| compound | symmetry | measured | method | remark | result |
|---|---|---|---|---|---|
| Gd3ZrAs4 | Pm-3m, No. 221 | - | r²SCAN | - | shear modulus 60 GPa; Young's modulus 147 GPa |
| Sr2TaMoO6 | Fm-3m, No. 225 | - | r2SCAN+U | - | net magnetic moment 0.00 μB/atom |
| Mn2IrPt | I4/mmm, No. 139 | - | PBE | - | net magnetic moment 0.00 μB/atom |
| Hg2Fe3O2F7 | C2/m, No. 12 | - | PBE+U | - | net magnetic moment 0.00 μB/atom |
| PbZr5Te3Se | P3m1 | - | r²SCAN | - | bulk modulus 100 GPa |
| Lu4AsP3 | R-3m | - | r²SCAN | - | net magnetic moment 0.00 μB/atom |
| ScCr2Be6 | R-3m, No. 166 | - | r²SCAN | - | bulk modulus 109 GPa |
| layered LiCrO2 | R-3m, No. 166 | volume 8.76 Å³/atom (diffraction) | r²SCAN | - | volume 8.7 Å³/atom |
| MgHgF3 | R-3m | - | r2SCANh | - | formation energy -2.71 eV/atom |
| Ag2CoCl4 | I-42m | - | r2SCAN+U | the magnetic order is undecided | net magnetic moment 0.43 μB/atom |
| Rb2MnBrCl4 | P4/mmm | - | r2SCAN+U+rVV10 | - | calculated least direct gap 1.08 eV |
| Rb5Mn3F14 | I4/mmm | - | r2SCAN+U | the magnetic order is undecided | net magnetic moment 0.18 μB/atom |